Simulation summary

* Ni2AgAl3 (P3m1), (11-20) surface, 8.3 Å film: DFT-LDA theoretical Eg 0.0 eV
* Sc₂PtPd, (110)-oriented slab, thickness t ≈ 9 Å: r2SCAN meta-GGA theoretical Eg 0.0 eV
* ordered In₀.₇₅Ga₀.₂₅As (Amm2): HSE06 hybrid DFT theoretical Eg 0.6 eV [measured: In0.75Ga0.25As (alloy, F-43m): band gap = 0.57 eV (13 K, photoluminescence)]
* ordered BaLaSb₀.₅As₀.₅ (Cmcm): HSEsol theoretical Eg 0.0 eV
* Gd2CoAl4Ge2 (I4/mmm), (101) surface, 8.0 Å film: HSE12s theoretical Eg 0.0 eV
* Bi4Te4SeS (P2/m): HSE06+D3(BJ) theoretical Eg 0.8 eV
* Zr₂TiAl₃ (P6₃/mmc), (101̄0) face, slab thickness = 4.7 Å: HSE06 hybrid DFT theoretical Eg 0.0 eV
* Sc₄PtCu₂Ga (R3̄m), (101̄0) face, slab thickness = 5.3 Å: HSE06 hybrid DFT theoretical Eg 0.0 eV
* fluorite-type PtGa₂: DFT (PBEsol) theoretical Eg 0.0 eV [measured: band gap = 0 eV (CaF2 type, a metal, no gap)]
* W2MoS4Te2 (Cm), sheet, 2 layers: HSE12s theoretical Eg 0.8 eV
* Hf2PdNi3Al2 (P3m1), (11-20) surface, 8.2 Å film: r2SCAN+rVV10 theoretical Eg 0.0 eV
* In₃Al₂N₃P₂ (Cm), (010) face, slab thickness = 7.2 Å: r2SCAN meta-GGA theoretical Eg 1.2 eV